DFT (PBEsol) predicts that pyrochlore lead pyrotantalate has a Poisson's ratio (Hill average) of 0.276, a longitudinal speed of sound in a polycrystal of 5.435 km/s, a transverse speed of sound in a polycrystal of 3.025 km/s and an elastic Debye temperature of 416.8 K.
optB88-vdW gives cubic potassium tantalate (started as Pm-3m) a Poisson's ratio (Hill average) of 0.229, a longitudinal speed of sound in a polycrystal of 7.269 km/s, a transverse speed of sound in a polycrystal of 4.311 km/s and an elastic Debye temperature of 605.4 K. When it is measured, the Poisson's ratio is 0.27 and the Debye temperature is 594 K (cubic perovskite, from elastic constants, low-temperature limit).
r2SCAN meta-GGA predicts that the cadmium bismuth chloride Cd₃BiCl₃ [Pm, no. 6] has a Poisson's ratio (Hill average) of 0.310, a longitudinal speed of sound in a polycrystal of 2.126 km/s, a transverse speed of sound in a polycrystal of 1.115 km/s and an elastic Debye temperature of 116.2 K.
r2SCAN meta-GGA predicts that lanthanum hexaboride (LaB₆) [Pm3̄m, no. 221] has a Poisson's ratio (Hill average) of 0.194, a longitudinal speed of sound in a polycrystal of 8.789 km/s, a transverse speed of sound in a polycrystal of 5.417 km/s and an elastic Debye temperature of 819.6 K. Measurements on it find a Poisson's ratio of 0.2 and a Debye temperature of 438 K (calorimetric).
r2SCAN meta-GGA gives diamond-cubic germanium [Fd3̄m, no. 227] a Poisson's ratio (Hill average) of 0.196, a Vickers hardness (empirical estimate) of 8.168 GPa, a longitudinal speed of sound in a polycrystal of 5.209 km/s, a transverse speed of sound in a polycrystal of 3.203 km/s and an elastic Debye temperature of 370.7 K. Experiment gives Ge (Fd-3m) a Poisson's ratio of 0.27 (298 K), a Vickers hardness of 7.5 GPa (single crystal, 300 K), a longitudinal speed of sound of 5.295 km/s (cubic, 0 K), a transverse speed of sound of 3.2 km/s (cubic) and a Debye temperature of 366 K.
DFT (PBEsol) predicts that tin dioxide (SnO₂) [Fd3̄m, no. 227] has a Poisson's ratio (Hill average) of 0.245, a longitudinal speed of sound in a polycrystal of 5.374 km/s, a transverse speed of sound in a polycrystal of 3.122 km/s and an elastic Debye temperature of 418.8 K. Experiment gives SnO2 (P42/mnm) a Poisson's ratio of 0.29 (single crystal, Voigt-Reuss-Hill average of ultrasonic elastic constants) and a transverse speed of sound of 3.809 km/s (single crystal, Voigt-Reuss-Hill average of ultrasonic elastic constants). Experiment gives SnO2 (rutile, P42/mnm) a longitudinal speed of sound of 7.02 km/s and a Debye temperature of 554.8 K (298 K, from elastic constants, Hill average of measured single-crystal constants).
rVV10 gives C₁₀Br₂₂ [P1̄, no. 2] a Poisson's ratio (Hill average) of 0.320.
DFT (PBEsol) gives KPbTa2O6 [Fm-3m] a Poisson's ratio (Hill average) of 0.310, a longitudinal speed of sound in a polycrystal of 5.999 km/s, a transverse speed of sound in a polycrystal of 3.150 km/s and an elastic Debye temperature of 446.8 K.
r2SCAN meta-GGA gives the Mo-Rh-Pd compound Mo₆RhPd [Pm3̄, no. 200] a Poisson's ratio (Hill average) of 0.357, a longitudinal speed of sound in a polycrystal of 5.991 km/s, a transverse speed of sound in a polycrystal of 2.823 km/s and an elastic Debye temperature of 381.1 K.
DFT (PBEsol) predicts that the Nb-Mn-In compound NbMnIn [P6₃/mmc, no. 194] has a Poisson's ratio (Hill average) of 0.325, a longitudinal speed of sound in a polycrystal of 4.711 km/s, a transverse speed of sound in a polycrystal of 2.397 km/s and an elastic Debye temperature of 313.4 K.
r2SCAN meta-GGA predicts that silicon (Si) [Pm3̄m, no. 221] has a Poisson's ratio (Hill average) of 0.370, a longitudinal speed of sound in a polycrystal of 7.003 km/s, a transverse speed of sound in a polycrystal of 3.184 km/s and an elastic Debye temperature of 422.6 K. Experimentally, Si (Fd-3m) has a Poisson's ratio of 0.279, a longitudinal speed of sound of 9.04 km/s and a transverse speed of sound of 5.35 km/s (298 K, isotropic average from elastic moduli). Experimentally, Si (cubic, Fd-3m) has a Debye temperature of 645 K (single crystal).
SOGGA predicts that Ni3GaC [Pm-3m] has a Poisson's ratio (Hill average) of 0.349, a longitudinal speed of sound in a polycrystal of 6.327 km/s, a transverse speed of sound in a polycrystal of 3.046 km/s and an elastic Debye temperature of 468.2 K.
DFT (PBEsol) predicts that the Nb-Ni-Pt compound Nb₆NiPt [Pm3̄, no. 200] has a Poisson's ratio (Hill average) of 0.317, a longitudinal speed of sound in a polycrystal of 5.650 km/s, a transverse speed of sound in a polycrystal of 2.922 km/s and an elastic Debye temperature of 383.0 K.
HSE06 hybrid DFT gives the Zr-Cu-Cd compound ZrCu₄Cd [F4̄3m, no. 216] a Poisson's ratio (Hill average) of 0.287, a longitudinal speed of sound in a polycrystal of 4.892 km/s, a transverse speed of sound in a polycrystal of 2.676 km/s and an elastic Debye temperature of 363.2 K.
r2SCAN meta-GGA gives the Hf-Al compound Hf₃Al [Pm3̄n, no. 223] (on the lattice of Nb3Al) a Poisson's ratio (Hill average) of 0.315, a longitudinal speed of sound in a polycrystal of 4.718 km/s, a transverse speed of sound in a polycrystal of 2.454 km/s and an elastic Debye temperature of 315.4 K.
DFT (PBEsol) predicts that half-Heusler TiCoAs has a Poisson's ratio (Hill average) of 0.272, a longitudinal speed of sound in a polycrystal of 6.611 km/s, a transverse speed of sound in a polycrystal of 3.700 km/s and an elastic Debye temperature of 506.9 K.